PBE gives a (010) slab of TiZrN2 [Pmmn, No. 59] (thickness t = 6.7 Å) a work function of 2.5 eV. PBEsol predicts that a (010) slab of AlGa2InP4 [Cm, No. 8] (thickness t = 3.9 Å) has an ionisation energy of 5.8 eV. PBE predicts that the neutral point defect Va_Se (next to 1 Cd and 3 Zn) in ZnCd2Se2Te [Cm, No. 8] (36-atom cell, μi = μi(pure element)) (remark: doubtful: it includes the strain energy of another functional's geometry) has a formation energy E_f of 2.5 eV. Experiment gives undoped SnSrO3 (Pnma) a band gap of 4.1 eV. PBE predicts that the point defect Ni_Sn in cubic SnSrO3 (1/8 substitution) has a computed max. energy gap near EF of 0.826 eV and a computed HOMO-LUMO gap of 0.826 eV. SCAN predicts that a (100) slab of AlIn2As2Sb [Imm2, No. 44] (thickness t = 6.5 Å) has a computed minimum vertical band gap of 0.851 eV. PBE+D3 predicts that a (11-20) slab of MgGePAs [R3m, No. 160] (thickness t = 8.0 Å) (remark: doubtful: it includes the strain energy of another functional's geometry) has a surface energy of 0.5 J m⁻². r2SCAN gives the point defect Al_Si (8-fold site) in CuZrSi2 [P4/nmm, No. 129] (1/16 substitution) an electronic density of states near the Fermi level (within about 0.4 eV) of 0.397 states/eV per atom. In the lab, Mg3CdTe4 (alloy, F-43m) shows a band gap of 2.8 eV (film). PBEsol gives Mg3CdTe4 [Pm, No. 6] a computed VBM–CBM gap of 1.8 eV. MACE-MPA-0 (machine-learned potential) predicts that the (10-11) surface of Sn4As3 [R-3m] (10.7 Å film) has a surface energy of 0.4 J m⁻². PBE predicts that a (11-20) slab of YNaS2 [R-3m, No. 166] (thickness t = 8.0 Å) has a CBM depth below vacuum of 2.6 eV. WC predicts that a (100) slab of Al4RuOs [C2/m, No. 12] (thickness t = 16.7 Å) has a computed VBM–CBM gap of 0.0 eV. r2SCAN predicts that a (001) slab of carobbiite (KF) (thickness t = 5.3 Å) has a CBM depth below vacuum of 0.4 eV. PBE gives the point defect Ge_P in rock-salt SnP [Fm-3m, No. 225] (1/16 substitution) an electronic density of states near the Fermi level (within about 0.4 eV) of 0.331 states/eV per atom. HSE06+D3(BJ) gives a two-dimensional (2D) nanosheet of Bi3SbTe6 [Cm, No. 8] (2 layers thick) a computed VBM–CBM gap of 0.8 eV. When SiO2 (amorphous) is measured, the ionisation energy is 9.4 eV. HSE06@PBE predicts that a (110) slab of stishovite (SiO2) (thickness t = 15.0 Å) has an ionisation energy of 9.3 eV. PBE gives Ga4RuLi [P4/mmm, No. 123] an electronic density of states near the Fermi level (within about 0.4 eV) of 0.369 states/eV per atom. LDA gives Cs4Sb3As3 [Cm, No. 8] (remark: doubtful: the gap is so narrow that the bands may be inverted) an average electron effective mass of 0.65 m₀. PBE+D3 predicts that the point defect P_S in orthorhombic SiS2 (1/24 substitution) has a total spin magnetic moment of the cell of 1 Bohr magnetons and a highest spin moment of any atom of 0.669 Bohr magnetons. PBEsol gives the point defect Zn_Cu in NbCuCs2Se4 [Fddd, No. 70] (doped with 16.7% zinc) a total spin magnetic moment of the cell of 1 Bohr magnetons and a highest spin moment of any atom of 0.272 Bohr magnetons. TPSS predicts that the neutral point defect Va_Te in Y2TeSe [R-3m, No. 166] (calculated in a cell of 28 atoms) has an electronic density of states near the Fermi level (within about 0.4 eV) of 0.471 states/eV per atom. PBE gives a (110) slab of CuPtHf2 [P4/mmm, No. 123] (thickness t = 4.7 Å) a mean nearest-neighbour (NN) spacing of 2.691 Å, a slab thickness between the outermost nuclei of 2.355 Å and a separation of the closest pair of atoms of 2.683 Å. LAK predicts that the point defect Ge_Al in a sheet of AlCl3 (doped with 25% germanium) has a computed max. energy gap near EF of 3.610 eV and a computed HOMO-LUMO gap of 0.692 eV. PBEsol gives AgAuPt2 [C2/m, No. 12] an electronic density of states near the Fermi level (within about 0.2 eV) of 0.490 states/eV per atom. PBEsol predicts that the (001) surface of rock-salt YSb [Fm-3m] (15.3 Å film) has a surface energy of 0.6 J m⁻².